DFT results

demicheleite-(Cl) (BiClS) [Pnma]
functional: vdW-DF-C09
atomic volume: 24.9 Å3/atom
observed: volume 25.79 Å³/atom (diffraction)